| Formula | Symmetry | System | Theory | Cell volume per atom [A^3/atom] | observed |
|---|---|---|---|---|---|
| lithium strontium orthophosphate (LiSrPO₄) | P6₁ | - | SCAN | 13 | - |
| Fe₁₃Ti₇O₃₀ | P1 | - | r2SCAN meta-GGA | 10 | - |
| Ti2VIn | P4/mmm | - | r2SCAN meta-GGA | 17 | - |
| Hf₃TiN₂ | Amm2 | - | r2SCAN meta-GGA | 15 | - |
| La₃ZnO₆ | Cmc2₁ | - | r2SCAN meta-GGA | 16 | - |
| TaW₃ | Fm3̄m | - | r2SCAN meta-GGA | 16 | - |
| Ba₂SrTeO₆ | C2/m | - | r2SCAN meta-GGA | 16 | - |
| pentafluorophosphorane (PF₅) | P6₃/mmc | - | rev-vdW-DF2 | 14 | - |
| Ti₆TlSb | Amm2 | spin polarization neglected | r2SCAN meta-GGA | 18 | - |
| NaCl-type lanthanum monosulphide | - | - | r2SCAN+rVV10 | 25 | volume 25.08 Å³/atom (diffraction) |
| La₂Zn₂Cl | R3̄m | - | r2SCAN meta-GGA | 25 | - |
| permanganate of potash (KMnO₄) | P2₁/c | spin polarization neglected | r2SCAN+rVV10 | 15 | KMnO4 (Pnma): volume 16.20 Å³/atom (diffraction) |
| CdGa₄As₄S | R3m | - | HSE06+D3 | 22 | - |
| KSn₃As₃ | Pnma | - | r2SCAN+rVV10 | 29 | - |
| Ba₃Ta₄O₁₂ | P6̄m2 | - | r2SCAN meta-GGA | 15 | - |
| Sb₈Se₃ | R3̄m | - | rev-vdW-DF2 | 29 | - |
| Ba₂LaFe₃O₉ | P3̄m1 | - | r2SCAN meta-GGA | 12 | - |
| Pr₃CoO₆ | Cmc2₁ | - | r2SCAN+U | 15 | - |
| TiP-type HfAs | - | - | r2SCAN+rVV10 | 20 | - |
| pyrochlore gadolinium ruthenate | - | - | r2SCAN meta-GGA | 12 | - |
| C₁₄H₉N₂Cl | P2₁ | - | r2SCAN+D4 | 10 | - |
| LaMnSi | P4/nmm | - | DFT (PBEsol) | 20 | - |
| FeBe | P4/mmm | - | r2SCAN meta-GGA | 10 | - |
| AgGaAl₄S₈ | P4̄2m | - | r2SCAN meta-GGA | 22 | - |
| stannite Cu₂BeSnS₄ | - | - | r2SCAN meta-GGA | 18 | - |
| Bi2O2S | Pnnm | - | r2SCAN meta-GGA | 18 | - |
| MgInF5 | C2/c | - | r2SCAN+rVV10 | 13 | - |
| niobium hemicarbide (Nb₂C) | Pbcn | - | r2SCAN meta-GGA | 14 | - |
| HfTi5C5 | C2/m | - | r2SCAN meta-GGA | 12 | - |
| NdScO3 | Pnma | - | r2SCAN meta-GGA | 13 | volume 12.91 Å³/atom (diffraction) |
| RbNaPbO3 | C2/c | - | HSEsol | 17 | - |
| HfGeO4 | I41/a | - | r2SCAN+rVV10 | 10 | volume 10.34 Å³/atom (diffraction) |